First-principles data

crystal & symmetry & case & expt. & theory & remark & result \\
\hline
CaF2-type PtAl$_{2}$ & - & - & - & AM05 & without LO-TO splitting & highest phonon wavenumber at q = 0 (without LO–TO splitting) 305 cm-1 \\
ordered Si$_{0.875}$Ge$_{0.125}$ & P$\bar{4}$3m, #215 & - & - & PBE & - & isotropic shear modulus μ (Hill approximation) 60.70 GPa; polycrystalline Young's modulus (Hill) 147.2 GPa; maximum phonon frequency at Γ (simulation cell) 489.8 cm-1; ΔE$_{mix}$ vs. Fd$\bar{3}$m Ge and Fd$\bar{3}$m Si 10.60 meV atom⁻¹; Hill-averaged Poisson ratio 0.212; empirically estimated Vickers hardness 9.165 GPa \\
AuCd & P6$_{3}$/mmc, #194 & fixed AuSn cell & - & r2SCAN & without LO-TO splitting & highest phonon wavenumber at q = 0 (without LO–TO splitting) 141 cm-1 \\
TiNbN$_{2}$ & P$\bar{6}$m2, #187 & - & - & MACE-MPA-0 (machine-learned potential) & - & second-order elastic constant C$_{44}$ 72.88 GPa; Hill-averaged Poisson ratio 0.313; longitudinal sound speed in the polycrystalline material 8.703 km s⁻¹; shear sound speed (polycrystalline) 4.544 km s⁻¹; Debye temperature from elastic constants 694.0 K \\
HgZnSSe & R3m & - & - & PBE & - & compression modulus 52 GPa \\
Ba2N & R-3m & -1.2% biaxial strain in the (0001) plane & unstrained Ba2N (R-3m): a = 4.029, c = 22.425 Å (293 K, diffraction) & r2SCAN & - & a 3.965 Å; unit-cell edge length c 23.02 Å; crystal density 4.587 g/cc; mean distance to the closest neighbouring atom 2.736 Å; minimum first-shell distance around N 2.736 Å; first-shell N bond distance (max.) 2.736 Å \\
YScAlN$_{3}$ & P3m1, #156 & biaxial ε$_{∥}$ = -3%, (0001) plane & - & PBEsol & - & second-order elastic constant C$_{44}$ 138.4 GPa; E$_{strain}$ 31.30 meV atom⁻¹; average in-plane stress (tensile positive) -15.34 GPa; Hill-averaged Poisson ratio 0.249; longitudinal sound speed in the polycrystalline material 9.158 km s⁻¹; shear sound speed (polycrystalline) 5.294 km s⁻¹ \\
GaAlP2 & P3m1 & +1% uniaxial strain along [0001] & - & GFN1-xTB (tight binding) & - & E$_{strain}$ 0.897 meV atom⁻¹; uniaxial stress σ (positive in tension) 1.301 GPa \\
BaCd$_{3}$F$_{8}$ & Pm$\bar{3}$m, #221 & - & - & PET-OMAD-S (machine-learned potential) & - & compression modulus 92 GPa \\
beta-Sn & I41/amd & at 3 GPa & Sn (I41/amd) at ambient pressure: volume 27.06 Å³/atom (298 K, diffraction) & GFN1-xTB (tight binding) & - & volume per atom 21.6 Å3/atom \\
full-Heusler LiIrGa$_{2}$ & - & - & - & LDA & without LO-TO splitting & highest phonon wavenumber at q = 0 (without LO–TO splitting) 386 cm-1 \\
V$_{2}$C & P$\bar{3}$m1, #164 & fixed Nb$_{2}$C cell & - & AM05 & - & average DOS within approximately ±0.2 eV of the Fermi level 0.841 states/eV per atom; average band velocity magnitude at E$_{F}$ 1.866 10⁵ m/s \\
ordered Sc$_{0.5}$Ga$_{0.5}$N & R$\bar{3}$m, #166 & - & - & PBEsol & - & volume per atom 10.3 Å3/atom \\
fluorite-type LuH$_{2}$ & - & - & - & r2SCAN & - & average DOS within approximately ±0.2 eV of the Fermi level 0.181 states/eV per atom; average band velocity magnitude at E$_{F}$ 7.697 10⁵ m/s; direction-averaged ω$_{p}$ 5.270 eV; direction-averaged ρλ 13.91 10⁻¹⁶ Ω m² \\
Ruddlesden-Popper Sr2TiO4 & I4/mmm & -1% uniaxial strain along [001] & - & PBEsol & - & E$_{strain}$ 0.978 meV atom⁻¹; uniaxial stress σ (positive in tension) -2.163 GPa \\
AgCuSb$_{2}$ & P$\bar{3}$m1, #164 & - & - & PBEsol & - & basal-plane resistivity scaling figure of merit (ρ$_{0λ}$) 9.390 10⁻¹⁶ Ω m² \\
LaAuGa & P63/mmc & - & - & PET-OMat-S (machine-learned potential) & without LO-TO splitting & highest phonon wavenumber at q = 0 (without LO–TO splitting) 163 cm-1 \\
NiB & Cmcm & +2% biaxial strain in the (001) plane & - & r2SCAN & without LO-TO splitting & highest phonon wavenumber at q = 0 (without LO–TO splitting) 803 cm-1 \\
A15 V3Si & Pm-3n & - & - & PBEsol & - & lowest q = 0 optical phonon frequency ν$_{opt}$ (minus sign if imaginary) 94.57 cm-1 \\
AuCu3-type ScIn$_{3}$ & - & - & - & LDA & - & average DOS within approximately ±0.2 eV of the Fermi level 0.490 states/eV per atom; average band velocity magnitude at E$_{F}$ 6.023 10⁵ m/s \\
Pt2Si & I4/mmm & +1.12% shear strain between [100] and [001] & - & SevenNet-l3i5 (machine-learned potential) & doubtful: this method may have relaxed the cell to another structure than the given one; without LO-TO splitting & highest phonon wavenumber at q = 0 (without LO–TO splitting) 288 cm-1 \\
wurtzite CdTe & P63mc & at 4.5 GPa & CdTe (P63mc): band gap 1.47 eV (film, UV-Vis absorption) & mBJ & - & computed bandgap energy 2.03 eV \\
ScPtSb & F-43m & on the lattice of ScNiSb & - & HSE06 & - & computed bandgap energy 1.28 eV \\
CuAu-ordered Ga$_{0.5}$Al$_{0.5}$As & P$\bar{4}$m2, #115 & under uniaxial strain of -1.2% in the [001] direction & - & PBEsol & - & volume per atom 22.7 Å3/atom \\
rock-salt NaCl & Fm-3m & - & band gap 8.5 eV & GW (G0W0@PBE) & - & computed bandgap energy 8.03 eV \\
antifluorite Rb$_{2}$Se & - & biaxial ε$_{∥}$ = +2.4%, (001) plane & unstrained Rb2Se (Fm-3m): volume 42.97 Å³/atom (diffraction) & PBE & - & volume per atom 45.9 Å3/atom \\
Ti$_{3}$AlC & Pm$\bar{3}$m, #221 & - & - & r2SCAN & - & average DOS within approximately ±0.2 eV of the Fermi level 0.565 states/eV per atom \\
hcp Re & P6$_{3}$/mmc, #194 & - & C13 195.9 GPa (hexagonal, single crystal, 293 K, ultrasonic), C33 682.7 GPa (single crystal, 298 K), C44 168.5 GPa (hexagonal, single crystal, 293 K, ultrasonic), Poisson's ratio 0.293, longitudinal speed of sound 5.3 km/s, transverse speed of sound 2930 m/s, or 2.93 km/s (hcp) & PBEsol & - & second-order elastic constant C$_{13}$ 243.8 GPa; second-order elastic constant C$_{33}$ 713.2 GPa; second-order elastic constant C$_{44}$ 171.1 GPa; Hill-averaged Poisson ratio 0.301; longitudinal sound speed in the polycrystalline material 5.520 km s⁻¹; shear sound speed (polycrystalline) 2.947 km s⁻¹ \\
layered LiCoO2 & R-3m & -2% biaxial strain in the (10-10) plane & unstrained LiCoO2 (R-3m): thermal conductivity 4 W/(m K) (polycrystal, 280 K, steady-state) & PBEsol & - & lowest q = 0 optical phonon frequency ν$_{opt}$ (minus sign if imaginary) 252.8 cm-1; directionally averaged lattice thermal conductivity κ$_{L}$ at 300 K 34.16 W m⁻¹ K⁻¹; phonon thermal conductivity κ$_{ph}$ in the plane normal to c at 300 K 46.66 W m⁻¹ K⁻¹; mean phonon thermal conductivity κ$_{ph}$ at 300 K, excluding phonon-isotope scattering 34.90 W m⁻¹ K⁻¹ \\
NaInO$_{2}$ & R$\bar{3}$m, #166 & - & a = 3.235, c = 16.35 Å (CsCl2I type) & PBEsol & - & a 3.239 Å; unit-cell edge length c 16.39 Å; crystal density 5.680 g/cc; mean distance to the closest neighbouring atom 2.263 Å; minimum first-shell distance around O 2.204 Å; first-shell O bond distance (max.) 2.439 Å \\
wurtzite BP & - & biaxial ε$_{∥}$ = +2%, (0001) plane & unstrained BP (zinc blende, F-43m): highest zone-centre phonon 794 cm⁻¹ (300 K, Raman scattering) & GFN1-xTB (tight binding) & without LO-TO splitting & highest phonon wavenumber at q = 0 (without LO–TO splitting) 770 cm-1 \\
HfNbC2 & P4/mmm & - & - & PBEsol & - & formation energy per atom -0.84 eV/atom \\